DFT results

When RuNi2Ge3 (P4/mmm) is calculated with MACE-MPA-0 (machine-learned potential) (remark: without LO-TO splitting), the highest zone-center phonon is 176 cm-1.
We ran DFT-r2SCAN on Ge₂PbSn (#26) ((001)-plane biaxial strain: -1.6%) and found that its lowest optical phonon at the zone centre (negative if imaginary) is 27.45 cm⁻¹.
When AlGa₂N₅Sc₂ (#160) (under 12 GPa) is calculated with GW (G0W0 from HSE06), the theoretical band gap is 1.94 eV.
We ran DFT-PBEsol on LaO₆Ra₂Sb (#148) (uniaxial [11-20] strain of -1.5%) and found that its lowest optical phonon at the zone centre (negative if imaginary) is -26.91 cm⁻¹, its mean electronic relative permittivity is 4.477 and its long-wavelength refractive index (mean over directions) is 2.116.
We ran HISS on 8H-CSi (under 6 GPa) and found that its theoretical smallest direct gap is 4.466 eV. In experiments on CSi (3C, F-43m) at ambient pressure, the smallest direct gap is 6.0 eV (298 K).
When Ni2P (P-62m) is calculated with PET-OMat-S (machine-learned potential), the volume is 11.1 Å³/atom. Experimentally, it has a volume of 11.17 Å³/atom (diffraction).
When MgCdCuInSe4 (Cm) is calculated with DFT-PBEsol, the bulk modulus is 54 GPa.
We ran PET-MAD-S 1.6 (machine-learned potential) on GaAlPSb (Pmm2) and found that its bulk modulus is 63 GPa.